At the GFN1-xTB (tight binding) level, GeSi<sub>6</sub> (No. 160) (+1% isotropic strain within the (0001) plane) shows a mean atomic volume of 22.6 Å³ per atom. At the DFT-r2SCAN level, C54 RuAl<sub>2</sub> (-1% axial strain in the [100] direction) shows a mean atomic volume of 13.6 Å³ per atom. At the DFT-PBEsol level, ruthenium (Ru) (No. 225) shows a mean atomic volume of 13.4 Å³ per atom. When Ru (P63/mmc) is measured, the volume is 13.55 Å³/atom (diffraction). According to DFT (LDA), ordered Ge<sub>0.5</sub>Si<sub>0.5</sub>C (No. 115) (-0.75% isotropic strain within the (001) plane) has a mean atomic volume of 10.8 Å³ per atom. According to PBE+D3, zinc-blende GaP (F-43m) (+2.4% biaxial strain in the (001) plane) has a mean atomic volume of 21.4 Å³ per atom. In experiments on unstrained GaP (F-43m), the volume is 20.24 Å³/atom (diffraction). At the MS2 level, BaFe<sub>2</sub>ZrO<sub>6</sub> (No. 123) (remark: doubtful) shows a mean atomic volume of 10.6 Å³ per atom. According to DFT-PBEsol, Zr<sub>2</sub>Nb<sub>3</sub>N<sub>5</sub> (No. 166) (at 20 gigapascals) has a mean atomic volume of 10.4 Å³ per atom. At the DFT-PBEsol level, 2H-SiC (P63mc) (+0.75% biaxial strain in the (10-10) plane) shows a mean atomic volume of 10.5 Å³ per atom. Experimentally, unstrained SiC (P63mc) has a volume of 10.34 Å³/atom (diffraction). According to GFN1-xTB (tight binding), Al<sub>5</sub>NP<sub>4</sub> (No. 160) has a mean atomic volume of 19.8 Å³ per atom. According to DFT-PBEsol, Li4SrSe2I2 (P4/mmm) has a mean atomic volume of 27.5 Å³ per atom. According to GFN1-xTB (tight binding), HfV<sub>4</sub>N<sub>5</sub> (No. 71) has a mean atomic volume of 8.5 Å³ per atom. At the DFT-r2SCAN level, delafossite AuAlO<sub>2</sub> (No. 166) shows a mean atomic volume of 11.1 Å³ per atom. At the DFT-PBEsol level, MnNi<sub>6</sub>Al (No. 123) shows a mean atomic volume of 10.8 Å³ per atom. At the DFT-PBEsol level, ordered InP<sub>0.375</sub>As<sub>0.625</sub> (No. 6) (-1% isotropic strain within the (001) plane) shows a mean atomic volume of 26.8 Å³ per atom. At the MACE-MPA-0 (machine-learned potential) level, TiIn (No. 123) shows a mean atomic volume of 19.1 Å³ per atom. At the DFT-PBEsol level, cubic perovskite SrNbO3 (Pm-3m) shows a mean atomic volume of 13.0 Å³ per atom. Experimentally, SrNbO3 (Pnma) has a volume of 13.07 Å³/atom (diffraction). According to DFT-PBEsol, GeN4SiZr (#8) has a mean atomic volume of 10.9 Å³ per atom. According to PET-OMAD-S (machine-learned potential), MgGaAlO<sub>4</sub> (No. 74) (-0.8% axial strain in the [100] direction) has a mean atomic volume of 10.0 Å³ per atom. At the MACE-MPA-0 (machine-learned potential) level, HfV (P-6m2) shows a mean atomic volume of 18.0 Å³ per atom. According to DFT-PBEsol, orthorhombic barium titanate (-1% isotropic strain within the (100) plane) has a mean atomic volume of 12.7 Å³ per atom. In the lab, unstrained BaTiO3 (Amm2) shows a volume of 12.85 Å³/atom (diffraction). According to rev-vdW-DF2, SrPd<sub>2</sub>Si<sub>2</sub> (No. 139) has a mean atomic volume of 18.6 Å³ per atom. According to DFT-PBE, ordered Ge<sub>1.5</sub>Si<sub>1.5</sub>N<sub>4</sub> (No. 146) (+0.75% isotropic strain within the (0001) plane) has a mean atomic volume of 10.8 Å³ per atom. According to PET-MAD-S 1.6 (machine-learned potential), NbCr<sub>2</sub>Si<sub>6</sub> (No. 21) (-1% isotropic strain within the (001) plane) has a mean atomic volume of 12.5 Å³ per atom. According to PET-OMat-S (machine-learned potential), Sc<sub>3</sub>SnN (No. 221) has a mean atomic volume of 17.8 Å³ per atom. At the DFT-PBE level, TaW<sub>4</sub>GeSi<sub>9</sub> (No. 107) (-0.5% isotropic strain within the (001) plane) shows a mean atomic volume of 13.9 Å³ per atom. At the DFT-PBEsol level, CoPdSi<sub>2</sub> (No. 4) (+3% axial strain in the [010] direction) shows a mean atomic volume of 12.3 Å³ per atom. At the PET-OMat-S (machine-learned potential) level, HfCrN2 (P-6m2) shows a mean atomic volume of 9.9 Å³ per atom. According to MACE-MPA-0 (machine-learned potential), W<sub>3</sub>Mn<sub>3</sub>Pt<sub>2</sub> (No. 187) has a mean atomic volume of 14.8 Å³ per atom. At the DFT-PBEsol level, BiIn<sub>3</sub>O<sub>6</sub> (No. 146) shows a mean atomic volume of 13.5 Å³ per atom. At the GFN1-xTB (tight binding) level, GeSi9 (I-4) (-0.8% biaxial strain in the (001) plane) shows a mean atomic volume of 22.0 Å³ per atom. According to PBE+D3(BJ), ordered MoS<sub>1.25</sub>Te<sub>0.75</sub> (No. 6) (+3% axial strain in the [010] direction) has a mean atomic volume of 20.1 Å³ per atom. According to PET-OMAD-S (machine-learned potential), ordered Mo<sub>0.5</sub>W<sub>0.5</sub> (No. 156) has a mean atomic volume of 16.0 Å³ per atom.